{"formula": "monoclinic Ni1 Pd2 Pt1 Si4", "sg": "Pm", "xc": "DFT-PBEsol", "remark": "doubtful: it includes the strain energy of another functional's geometry", "ΔHf [eV/atom]": -0.61}
{"formula": "monoclinic ordered Hf₀.₂₅Zr₀.₂₅Ti₀.₅Si", "sg": "Pm", "case": "ε_[010] = +1.5%, uniaxial", "xc": "DFT-PBEsol", "mean atomic volume [Å³/atom]": 16.0}
{"formula": "trigonal lanthanum scandium oxide", "sg": "P3m1", "experiment": "LaScO3 (Pnma): band gap 6.0 eV (onset of optical conductivity)", "xc": "DFT (LDA)", "calculated Eg^dir [eV]": 3.764}
{"formula": "plumbous chloride", "case": "two-dimensional structure, under an in-plane biaxial strain of +3%", "xc": "WC", "ionization potential [eV]": 7.20}
{"formula": "trigonal ordered TiSeS₀.₅Te₀.₅", "sg": "P3m1", "case": "at a pressure of 8 GPa", "xc": "DFT (LDA)", "electronic DOS g(EF) [states/eV per atom]": 0.816}
{"formula": "orthorhombic ordered HfS₁.₅Se₀.₅", "sg": "Imm2", "case": "at the lattice parameters of Mo₂S₃Se", "xc": "r²SCAN+D3(BJ)", "mean NN distance [Å]": 2.456, "average distance from the Hf site to its 6 nearest neighbors [Å]": 2.495}
{"formula": "NiSi2", "sg": "Fm-3m", "case": "-1.5% uniaxial strain along [001]", "xc": "GFN1-xTB (tight binding)", "remark": "without LO-TO splitting", "highest-frequency Γ mode without LO–TO splitting [cm^-1]": 209}
{"formula": "orthorhombic ordered Mg₀.₆Zn₀.₄S", "sg": "Immm", "case": "ε_[010] = -2%, uniaxial", "xc": "DFT-PBEsol", "first-shell Mg bond distance (max.) [Å]": 2.609, "mean ε_trans [%]": 0.510}
{"formula": "orthorhombic Hf3 O8 Si1", "sg": "Immm", "case": "-2.25% isotropic strain within the (100) plane", "xc": "LAK", "mean atomic volume [Å³/atom]": 11.0}
{"formula": "CuAu-ordered Ga2PAs", "sg": "P-4m2", "case": "+0.8% biaxial strain in the (001) plane", "experiment": "GaP0.5As0.5 (alloy, F-43m): smallest direct gap 2.04 eV (polycrystal, 1e+17 carriers per cm³, 300 K, electroreflectance)", "xc": "MS2", "calculated Eg^dir [eV]": 1.237}
{"formula": "monoclinic Mg1 O6 Y2 Zr1", "sg": "P2₁/c", "xc": "DFT-PBEsol", "remark": "doubtful", "me* [m_e]": 1.23}
{"formula": "trigonal Cd1 Pb1 Se1 Te1", "sg": "P3m1", "xc": "DFT-PBE", "mean atomic volume [Å³/atom]": 37.6}
{"formula": "NbW2S6", "case": "sheet, -1.2% uniaxial strain along a shortest lattice vector", "xc": "DFT (LDA)", "DOS within ~0.2 eV of EF [states/eV per atom]": 0.383, "energy difference ΔE with respect to the unstrained lattice [meV per atom]": 2.071, "2D uniaxial stress σ (positive in tension) [N/m]": -1.676}
{"formula": "In5P3Sb2", "sg": "I-4m2", "xc": "SevenNet-0 (machine-learned potential)", "elastic modulus C44 [GPa]": 15.04, "VRH Poisson's ratio": 0.348, "empirical Vickers hardness estimate [GPa]": 2.179, "vL (polycrystal) [km s⁻¹]": 3.523, "shear sound speed (polycrystalline) [km s⁻¹]": 1.700, "Debye temperature derived from elastic moduli [K]": 182.5}
{"formula": "Ga2AlNP2", "sg": "Imm2", "xc": "SevenNet-0 (machine-learned potential)", "frequency of the lowest Γ-point optical mode (negative values denote imaginary frequencies) [cm^-1]": 93.43}
{"formula": "monoclinic Ge4 Si7 Sn1", "sg": "Cm", "xc": "DFT-r2SCAN", "mean atomic volume [Å³/atom]": 22.0}